First-principles data

| Compound | Space group | System | Method | Remark | Result | experimental value |
|---|---|---|---|---|---|---|
| rhombohedral GeTe | - | - | MACE-MPA-0 (machine-learned potential) | - | enthalpy of formation -0.12 eV per atom | formation enthalpy -33.5 kJ/mol |
| beta1-Ni3Si | - | - | DFT-r2SCAN | - | mean magnitude of the group velocity on the Fermi surface 1.718 10⁵ m/s; intraband plasma frequency ωp (isotropic average) 1.978 eV; directionally averaged resistivity–mean free path product 22.67 10⁻¹⁶ Ω m² | - |
| D022 TiAl3 | - | -2% axial strain in the [110] direction | DFT-PBEsol | - | electron-phonon coupling constant λ 0.153; electron mean free path (EMFP) at 300 K 16.74 nm | - |
| MgCdS2 | #115 | ε_biax = +1% in the (001) plane | PET-OMAD-S (machine-learned potential) | - | volume 23.7 Å3/atom | - |
| ZrC2 | #191 | - | DFT-r2SCAN | - | volume 9.8 Å3/atom | - |
| PtS | P42/mmc | -0.5% uniaxial strain along [001] | PBEsol on HSE06 bands + SOC | - | direction-averaged μe at 300 K 373.8 cm2/V·s; longitudinal electron mobility (parallel to stress, 300 K) 606.5 cm2/V·s; average electron mobility perpendicular to the stress at 300 K 257.5 cm2/V·s | - |
| ceria (CeO2) | - | ε_biax = +0.75% in the (001) plane | DFT-r2SCAN | doubtful | direction-averaged hole mass mh (harmonic mean) 1.423 m_e | - |
| rhombohedral Sb | #166 | uniaxially strained by +1% along [1-100], zero transverse strain | PBE+D3(BJ) | - | strain energy per atom 0.841 meV/atom; σ (uniaxial, tension positive) 0.954 GPa | - |
| Au2S | #224 | - | SCAN | - | computed smallest direct gap 2.326 eV | - |
| AlIn3N4 | P-43m | - | AM05+SOC | - | me* 0.08 m_e | - |
| TaVC2 | #164 | - | MACE-MPA-0 (machine-learned potential) | - | bulk modulus B 324 GPa | - |
| 3C-SiC | #216 | - | DFT-PBEsol | - | single-crystal elastic constant C44 243.8 GPa; νH 0.171; HV (empirical estimate) 28.27 GPa; longitudinal sound velocity vl (polycrystalline) 12.10 km/s; speed of sound (shear waves, polycrystal) 7.622 km/s; elastic Debye temperature θD 1147 K | C44 256 GPa (zinc blende (3C, beta), quoted earlier experiment), Poisson's ratio 0.16 (β, cubic, polycrystal, chemical vapor deposited), microindentation hardness 2500 kgf/mm² (β, cubic), longitudinal speed of sound 11.2 km/s (cubic), Debye temperature 1200 K (3C, 300 K); SiC (phase not stated): transverse speed of sound 7.27 km/s (approximate) |
| AgIr3 | #221 | - | WC | - | computed band-gap energy 0.00 eV | - |
| K2PtBr4 | P4/mmm | -1% biaxial strain in the (001) plane | PET-MAD-S 1.6 (machine-learned potential) | - | volume 33.1 Å3/atom | - |
| HfZrTi2N4 | #99 | - | SevenNet-0 (machine-learned potential) | - | volume 10.9 Å3/atom | - |
| BeF2 | #225 | - | DFT-r2SCAN | doubtful | lattice parameter a 4.519 Å | - |
| Ti4V2CN | P-3m1 | - | DFT-PBEsol | without LO-TO splitting | highest-frequency Γ mode without LO–TO splitting 645 1/cm | - |
| Ta2MoN3 | P-6m2 | - | DFT-PBEsol | - | calculated density 13.30 g/cm³; mean NN distance 2.196 Å; lattice parameter a 2.908 Å; unit cell dimension c 8.525 Å; ⟨d⟩ from the Ta site to its 6 NNs 2.204 Å | - |
| NbMo5Pt2 | #115 | - | DFT-PBEsol | - | frequency of the lowest Γ-point optical mode (negative values denote imaginary frequencies) 75.05 1/cm | - |
| OsSb2 | Pnnm | - | PET-OMAD-S (machine-learned potential) | - | lattice thermal conductivity (κxx + κyy + κzz)/3 at 300 K 18.67 W/m-K; average lattice thermal conductivity of the isotopically pure crystal at 300 K 19.04 W/m-K | - |
| AgNi2Sn | #225 | - | vdW-DF-cx | - | enthalpy of formation -0.03 eV per atom | - |
| AuCu3-type YIn3 | - | external pressure of 8 GPa | DFT-r2SCAN | - | resistivity ρ at 300 K 10.1 micro-ohm cm | YIn3 (Pm-3m) at ambient pressure: resistivity 8 μΩ cm (single crystal, 295 K, four-wire resistance) |
| Ca3Cd2Hg | P-3m1 | - | DFT-PBEsol | - | density of states N(E) averaged over approximately EF ± 0.4 eV 0.635 states/eV per atom; mixing enthalpy with respect to Pm-3m CaHg and Pm-3m CaCd -0.023 meV/atom; Hill-averaged shear modulus GH 22.69 GPa; polycrystalline Young's modulus (Hill) 56.78 GPa; Γ-point frequency of the computational cell's topmost phonon branch 176.0 1/cm; νH 0.252 | - |
| rock-salt RbBr | #225 | - | DFT-PBEsol | - | Hill-averaged shear modulus GH 6.96 GPa; polycrystalline Young's modulus (Hill) 17.90 GPa; single-crystal elastic constant C11 33.70 GPa; single-crystal elastic constant C12 4.16 GPa; single-crystal elastic constant C44 3.97 GPa | shear modulus 6.46 GPa (rock salt, single crystal, 300 K, Hill average of measured single-crystal constants, ultrasonic pulse), Young's modulus 17 GPa (polycrystal, 298 K), C11 31.6 GPa (NaCl structure, 298 K, adiabatic), C12 4.8 GPa (NaCl type, single crystal, 298 K), C44 3.85 GPa (rock salt, single crystal) |